First-principles data

intermetallic Nb2Ru3Co [R-3m]
functional: DFT-r2SCAN
volume: 14.7 Å³ per atom

LiAgSn2Te2F2 [P-4m2]
functional: DFT (LDA)
volume: 20.0 Å³ per atom

BaGe3Te4 [Pm], under biaxial strain of +1.5% in the (100) plane
functional: DFT-r2SCAN
volume: 32.9 Å³ per atom

intermetallic RhSn2 [I4/mcm], under biaxial strain of -1% in the (001) plane
functional: DFT-r2SCAN
volume: 19.5 Å³ per atom
measured: unstrained RhSn2 (I4/mcm): volume 19.25 Å³/atom (diffraction)

intermetallic Ni2AuIn [P4_2/mmc]
functional: DFT-r2SCAN
volume: 14.4 Å³ per atom

Fe2TeSe6 [P4_2/mnm]
functional: DFT-r2SCAN
volume: 23.3 Å³ per atom

Fe2CoPd3Ni2 [R3m], at 3 GPa
functional: EAM (force field)
volume: 12.6 Å³ per atom

sodium zinc fluoride (Na2ZnF4) [I4/mmm]
functional: DFT-r2SCAN
volume: 13.1 Å³ per atom